1. gallium selenide, 2D form: WC average electron effective mass 0.15 mₑ
2. Sn5MgO6 (P4mm), +2.4% equibiaxial strain in (001), other strain components zero: revPBE+D3 directionally averaged hole effective mass (harmonic mean) 1.622 mₑ
3. KTiOS (Pmm2): LAK magnetic moment 0.25 μB per atom
4. Sc3BiSeTe5 (Cm): PBE+D3(BJ) computed energy band gap 0.46 eV
5. AgNiCo2 (P3m1), ε_[0001] = -0.5%, uniaxial: GGA-PBEsol magnetic moment 0.96 μB per atom
6. Hg6S2Se3Te (P3m1): DFT-LDA (remark: without LO-TO splitting) maximum zone-center phonon frequency (no LO-TO splitting) 260 cm⁻¹
7. InAuSe2 (P3m1): PET-MAD-S 1.6 (machine-learned potential) bulk modulus B 44 GPa
8. SnSi4C5 (P3m1), -0.75% isotropic strain within the (0001) plane: DFT-LDA computed minimum direct band gap 2.341 eV
9. HfVCN (R3m), ε_[1-100] = -1%, uniaxial: GGA-PBEsol a 3.055 Å, lattice parameter c 14.97 Å, ρ_calc 10.45 g cm⁻³, mean NN distance 2.124 Å, minimum first-shell coordination distance d_min of N 2.131 Å, largest N–ligand distance in the first coordination shell 2.216 Å
10. Al4GaHgSe8 (F-43m): PET-OMat-S (machine-learned potential) lowest ω_opt(Γ) (< 0 if imaginary) 52.20 cm⁻¹
11. In3PAs2 (P3m1): GGA-PBE bulk modulus B 52 GPa
12. Ga3AlN2P2 (Cmm2): GGA-PBEsol lowest ω_opt(Γ) (< 0 if imaginary) 121.3 cm⁻¹
13. Sn3GeO8 (Cmmm), -3% uniaxial strain along [001]: GGA-PBE a 6.777 Å, length of lattice vector b 6.787 Å, lattice parameter c 6.130 Å, ρ_calc 6.557 g cm⁻³, mean NN distance 1.983 Å, minimum first-shell coordination distance d_min of Sn 2.046 Å
14. NiCu4F7 (F-43m): PBE+U a 8.956 Å
15. Ta2Hf4CN5 (P-3m1): GGA-PBEsol ΔE_f -1.54 eV atom⁻¹
16. SnGeSb4Te8, 2D form: GGA-PBE E_vac − E_VBM 4.75 eV
17. Ga3InN4 (P3m1): r²SCAN directionally averaged hole effective mass (harmonic mean) 0.543 mₑ
18. wurtzite ZnO (P63mc): GGA-PBE directionally averaged hole effective mass (harmonic mean) 0.413 mₑ, VRH shear modulus G 41.23 GPa, Hill Young's modulus E_H 111.9 GPa, c11 189.1 GPa, c12 108.5 GPa; vs experimental value: hole mass 0.59 m_e (wurtzite), shear modulus 46.3 GPa (zincite, single crystal, 298 K, constant electric field), Young's modulus 123.5 GPa (polycrystal, 298 K), C11 209.7 GPa (single crystal, 300 K), C12 117 GPa (wurtzite, 298 K)
19. SnC8Si (P1), P1 atomic arrangement with 80% mixed pairs: GFN1-xTB (tight binding) average electron effective mass 0.98 mₑ
20. AgNi3Li3O8 (R-3m), +1% isotropic strain within the (0001) plane: SevenNet-l3i5 (machine-learned potential) ΔE vs. the undeformed cell 1.159 meV/atom, ⟨σ_∥⟩ (tension positive) 1.842 GPa
21. β-H2CdO2: SevenNet-0+D3(BJ) (machine-learned potential) VRH shear modulus G 19.26 GPa, Hill Young's modulus E_H 51.02 GPa, c11 98.00 GPa, c12 53.32 GPa, c13 24.10 GPa, c33 61.23 GPa
22. rutile-type calcium bromide (P42/mnm): GGA-PBE computed energy band gap 4.44 eV
23. Hf2LaNaO6 (P4/mmm): GGA-PBEsol computed energy band gap 3.54 eV
24. AlIn2N3 (Cmc21), +3% isotropic strain within the (001) plane: GGA-PBE ΔE vs. the undeformed cell 20.62 meV/atom, ⟨σ_∥⟩ (tension positive) 7.714 GPa